DFT results

HSE06@PBE gives the (001) surface of YNbO4 [P2/c] (5.3 Å film) a calculated band gap of 6.08 eV. Experimentally, YNbO4 (C2/c) has an optical gap of 4.4 eV (at an unstated temperature, from Tauc plots of transmittance, on a single crystal). HSE06@PBE predicts that a two-dimensional (2D) nanosheet of ordered GeSb2Se1.5Te2.5 [Cm, #8] (1 ML) has a calculated band gap of 0.58 eV. PBE0 gives KNaLa2Ti4O12 [Imm2] a calculated band gap of 4.34 eV. HSE06@PBE gives Cd2ZnSSe2 [Cm] a calculated band gap of 1.63 eV. HSEsol predicts that a two-dimensional (2D) nanosheet of BiSbSeTe2 [R3m, #160] (2 monolayers) has a calculated band gap of 0.71 eV. DFT-LDA gives ZrSn3S8 [P2/m] a calculated band gap of 0.30 eV. HSE03 gives rhombohedral barium titanate [R3m, #160] a calculated band gap of 3.83 eV. In the lab, BaTiO3 (tetragonal, P4mm) shows a band gap of 3.3 eV. DFT-LDA predicts that a (100)-oriented surface of TiW3 [C2/m, #12] (8.9 Å thick layer) has a calculated band gap of 0.00 eV.